Calculated properties

compound  space group  system  theory  result  experiment
Rb<sub>2</sub>ClI  No. 123  Te<sub>Cl</sub> defect, 1 of 8 replaced  DFT (PBEsol)  lattice parameter a 4.190 Å; unit-cell parameter c 8.223 Å; mean dopant–neighbour distance over the 8 closest atoms 3.641 Å; relative change in mean atomic volume 2.588 %  -
L12 Pb<sub>3</sub>La  No. 221  -  DFT (PBE)  lattice parameter a 4.976 Å; density 10.25 g/cm^3; mean distance to the closest neighbouring atom 3.519 Å; average distance d<sub>avg</sub> from Pb to the 12 nearest atoms 3.519 Å  a = 4.905 Å